First-principles data

BiSbTe3 (R3m) was studied in DFT-HSE06, where its calculated minimum direct energy gap equals 0.65 eV.
CrB2 (P63/mmc) (spin-unpolarized) was studied in DFT-r2SCAN, where its volume equals 8 Å^3/atom. When CrB2 (P6/mmm) is measured, the volume is 7.82 Å³/atom (diffraction).
Within r2SCAN+rVV10, La2S3 (Pnma) is found to have a calculated band gap Eg of 1.3 eV. As measured, La2S3 (phase not stated) has a band gap of 2.8 eV.
Within BEEF-vdW, BiCuCa (P63/mmc) (compare: mixture) is found to have a DFT formation energy E_form (BEEF-vdW) of -0.470 eV atom⁻¹, a BEEF-vdW ensemble spread in E_form of 0.145 eV atom⁻¹, a BEEF-vdW decomposition energy ΔEd (compound minus competing-phase mixture) of 30 meV/atom, a spread of ΔE = E − E(competing-phase mixture) of 54 meV/atom and a proportion of ensemble members predicting it to be more stable than the competing-phase mixture of 28 %.